Simulation summary

Formula  Symmetry  experiment  Method  Volume [Å³ per atom]
Sr5Nb4O15  P-3c1  volume 13.30 Å³/atom (293 K, diffraction)  B3LYP  13.7
Li2In2GeSe6  Cc  volume 25.68 Å³/atom (296 K, diffraction)  r²SCAN  26.5
PrAlO3  R-3c  volume 10.78 Å³/atom (diffraction)  r²SCAN  10.8
B2 YIr  -  volume 19.65 Å³/atom (diffraction)  r²SCAN+D4  19.8
pyrochlore lanthanum hafnate  -  -  LAK  14.5
zircon-type yttrium chromate(V)  -  volume 13.17 Å³/atom (diffraction)  HSE06  13.1
tetragonal cadmium diphosphide  -  volume 23.04 Å³/atom (diffraction)  r²SCAN0  23.1
fergusonite LaNbO4  C2/c  volume 13.85 Å³/atom (diffraction)  r²SCAN+D4  13.9
hexagonal close-packed zirconium  -  volume 23.28 Å³/atom (diffraction)  revTPSS  22.9
monoclinic Eu1 K2 Se5 Si1  No. 14  volume 28.44 Å³/atom (171 K, diffraction)  optB86b-vdW  27.8
orthorhombic Bi3 Cs1 Se5  No. 62  volume 32.86 Å³/atom (293 K, diffraction)  MS2  32.9
tetragonal Ge3 V5  No. 140  Ge3 V5 (P63/mcm): volume 14.23 Å³/atom (diffraction)  LDA  13.0
CsSbSe2  P21/c  volume 35.65 Å³/atom (diffraction)  HSE06  37.5
pyrite iron(II) disulfide  No. 205  volume 13.24 Å³/atom (diffraction)  rev-vdW-DF2  13.0
β-lithium gallate  -  volume 10.75 Å³/atom (diffraction)  LAK  10.9
alpha-rhodium(III) oxide  -  -  B3LYP  10.8
zircon-type neodymium vanadate  -  volume 14.39 Å³/atom (diffraction)  r²SCANh  14.4
cubic boron arsenide  No. 216  volume 13.63 Å³/atom (diffraction)  r²SCAN+rVV10  13.6
cubic Fe2GeO4 (iron orthogermanate)  No. 227  volume 10.63 Å³/atom (diffraction)  vdW-DF3-opt2  10.5
tetragonal Co1 Ga3  No. 136  volume 15.64 Å³/atom (diffraction)  HSE06  15.3
orthorhombic dicobalt silicide  -  volume 10.89 Å³/atom (diffraction)  vdW-DF2  11.4
inverse spinel cobalt gallate  No. 74  -  r²SCAN  10.2
FeB-type YPt  No. 62  -  r²SCAN+rVV10  21.8
orthorhombic barium iodide  -  volume 42.18 Å³/atom (diffraction)  PBE+D3  41.2
rhombohedral BiI3  R-3  volume 42.23 Å³/atom (diffraction)  vdW-DF3-opt2  42.2
FeB-type manganese monoboride  No. 62  volume 8.58 Å³/atom (diffraction)  rVV10  8.4
tetragonal ZnSb2O6 (zinc antimonate)  No. 136  volume 11.19 Å³/atom (diffraction)  LAK  11.6
CsGdZnTe3  Cmcm  volume 35.98 Å³/atom (153 K, diffraction)  HSEsol  35.9
orthorhombic Pr1 Pt1  No. 62  -  PET-OMat (a learned potential that was trained on PBE), at its own relaxed structure and not DFT's  24.8
α-manganese sesquioxide  No. 61  volume 10.43 Å³/atom (diffraction)  PBE  10.6
InGaO3 II  -  volume 11.42 Å³/atom (diffraction)  BLYP  12.3
Be3Al2Si6O18 beryl  -  volume 11.63 Å³/atom (diffraction)  SCAN  11.6